r2SCAN predicts that Sn3N4 (P31c) has a mean electron mass of 0.12 electron masses.
EAM (force field) gives hexagonal Cu₂Au (P6₃/mmc) (at 6 GPa) a volume of 13 Å³ per atom.
r2SCAN predicts that a 2D sheet of tungsten(IV) selenide (on the lattice of PtSe2) (remark: doubtful) has a density of states within about 0.2 eV of the Fermi level of 0.471 states/eV per atom.
LDA gives monoclinic ordered Sc₀.₅In₀.₂₅Al₀.₂₅N (P2/m) (-0.5% biaxial strain in the (001) plane) a longest distance from Al to its first shell of neighbours of 2.150 Å and a strain normal to the (001) plane of 0.238 %.
GW (G0W0 from PBE) predicts that Al3InSb4 (P-43m) has a theoretical band gap of 1.2 eV.
AM05+SOC gives tetragonal CoPd (P4/mmm) a density of states within about 0.2 eV of the Fermi level of 1.388 states/eV per atom, a mean Fermi velocity of 2.733 10⁵ m/s and a largest spin moment on one atom of 1.964 μB. Experimentally, Co0.5Pd0.5 (alloy, Fm-3m) has an ordered moment of 1.97 μB (for Co, magnetic diffuse neutron scattering).
GLLB-SC predicts that GeSi3O8 (C2) (at 9 GPa) has a theoretical smallest direct gap of 7.968 eV.
PBE0@PBE predicts that trigonal Al₃P₂As (P3m1) has a theoretical smallest direct gap of 3.983 eV.
PBE+D3(BJ) predicts that WSSe (Cm) (+0.8% biaxial strain in the (100) plane) has a longest distance from W to its first shell of neighbours of 2.544 Å and a strain normal to the (100) plane of -0.289 %.
SevenNet-l3i5 (machine-learned potential) predicts that monoclinic ordered Mg₀.₁₂₅Zn₀.₈₇₅O (Pm) has an energy of formation of -1.6 eV per atom.
PBEsol predicts that cubic potassium metaniobate (Pm-3m) (+1.2% uniaxial strain along [111]) (remark: without LO-TO splitting) has a top optical phonon of 492 cm⁻¹. In the lab, unstrained KNbO3 (cubic, Pm-3m) shows a highest zone-centre phonon of 815 cm⁻¹ (1180 K, LO3 mode, IR reflectance).
LDA gives trigonal ordered Cd₀.₅Zn₀.₅S₀.₅Se₀.₅ (P3m1) an energy of formation of -0.7 eV per atom.
GLLB-SC predicts that InGa2ScN4 (P-42m) (+2% uniaxial strain along [100], other dimensions held) has a theoretical smallest direct gap of 3.055 eV.
PBEsol predicts that CaPbC2O6 (R-3) has a density of 4.577 g/cm³, a mean distance to the nearest neighbour of 1.525 Å, a lattice constant a of 5.147 Å, a lattice constant c of 17.43 Å and a mean distance from the Pb site to its 6 nearest neighbours of 2.568 Å.
HSE06@PBE predicts that PbZrO3 (P4mm) (-2% biaxial strain in the (001) plane) has a theoretical band gap of 3.1 eV.
PBEsol predicts that monoclinic ordered Hf₀.₅Ti₀.₅Si₀.₅Ge₀.₅ (Pm) has an energy of formation of -0.8 eV per atom.